First-principles data

Crystal	Symmetry	measured	Functional	Remark	Result
Ag5 Mn1 O2	R-3m	-	r2SCAN meta-GGA	-	largest atomic magnetic moment 2.92 Bohr magnetons; μ_0M 0.00 T; absolute spin polarisation at the Fermi level 0.0 %; FM stabilisation energy against the most favourable competing order -43 meV per magnetic atom
F6 Mn1 Rb1	P-1	-	r2SCAN+U	the magnetic order is undecided	largest atomic magnetic moment 1.86 Bohr magnetons; μ_0M 0.20 T; FM stabilisation energy against the most favourable competing order 1 meV per magnetic atom
Ba2 Cu2 O5	Pbam	-	r2SCAN meta-GGA	the magnetic order is undecided	largest atomic magnetic moment 0.12 Bohr magnetons; μ_0M 0.03 T; absolute spin polarisation at the Fermi level 59 %; FM stabilisation energy against the most favourable competing order 4 meV per magnetic atom
Fe8 Ge3 O16	P1	-	r2SCAN+U	-	largest atomic magnetic moment 3.92 Bohr magnetons; μ_0M 0.00 T; FM stabilisation energy against the most favourable competing order -88 meV per magnetic atom
CaMn2N3	P3112	-	r2SCAN meta-GGA	-	largest atomic magnetic moment 3.16 Bohr magnetons; μ_0M 1.28 T; absolute spin polarisation at the Fermi level 32 %; FM stabilisation energy against the most favourable competing order 7 meV per magnetic atom
Fe1 Li2 O3	C2/c	-	r2SCAN+U	-	largest atomic magnetic moment 3.41 Bohr magnetons; μ_0M 0.00 T; FM stabilisation energy against the most favourable competing order -15 meV per magnetic atom
Ni1 O5 P1 V1	C2/c	-	r2SCAN+U	-	largest atomic magnetic moment 1.72 Bohr magnetons; μ_0M 0.53 T; FM stabilisation energy against the most favourable competing order 6.7 meV per magnetic atom
LuFe4Al8	I4/mmm	ordered moment 1.3 μB (for Fe)	DFT (PBE)	-	largest atomic magnetic moment 1.41 Bohr magnetons; μ_0M 0.00 T; absolute spin polarisation at the Fermi level 0.0 %; FM stabilisation energy against the most favourable competing order -4 meV per magnetic atom
Lu2YMg3	P4/mmm	-	r2SCAN meta-GGA	-	largest atomic magnetic moment 0.11 Bohr magnetons; μ_0M 0.01 T; absolute spin polarisation at the Fermi level 5 %; FM stabilisation energy against the most favourable competing order 3 meV per magnetic atom
NiFeSnS4	P2/m	-	r2SCAN meta-GGA	-	largest atomic magnetic moment 3.32 Bohr magnetons; μ_0M 0.00 T; FM stabilisation energy against the most favourable competing order -239 meV per magnetic atom
Rh2 Sn1 Y1	Fm-3m	-	r2SCAN meta-GGA	-	largest atomic magnetic moment 0.38 Bohr magnetons; μ_0M 0.12 T; absolute spin polarisation at the Fermi level 18 %; FM stabilisation energy against the most favourable competing order 10.9 meV per magnetic atom
B4 Cr1 Dy1	Pbam	-	r2SCAN+rVV10	4f moments left out	largest atomic magnetic moment 1.62 Bohr magnetons; μ_0M 0.00 T; absolute spin polarisation at the Fermi level 0.0 %; FM stabilisation energy against the most favourable competing order -215 meV per magnetic atom
Li1 Mo1 O6 Os1	P42nm	-	r2SCAN meta-GGA	-	largest atomic magnetic moment 1.02 Bohr magnetons; μ_0M 0.00 T; FM stabilisation energy against the most favourable competing order -167 meV per magnetic atom
K1 Mo1 O3	Pm-3m	-	r2SCAN meta-GGA	the magnetic order is undecided	largest atomic magnetic moment 0.08 Bohr magnetons; μ_0M 0.03 T; absolute spin polarisation at the Fermi level 4 %; FM stabilisation energy against the most favourable competing order 0.0 meV per magnetic atom
Mn5FeAl2	P-4m2	-	r2SCAN+rVV10	-	largest atomic magnetic moment 3.55 Bohr magnetons; μ_0M 0.34 T; absolute spin polarisation at the Fermi level 75 %; FM stabilisation energy against the most favourable competing order -105.8 meV per magnetic atom
Ge1 Te1 U1	I4/mmm	ordered moment 1.5 μB (for U, 4 K, neutron powder diffraction)	r2SCAN+rVV10	-	largest atomic magnetic moment 2.21 Bohr magnetons; μ_0M 0.00 T; absolute spin polarisation at the Fermi level 0.0 %; FM stabilisation energy against the most favourable competing order -8 meV per magnetic atom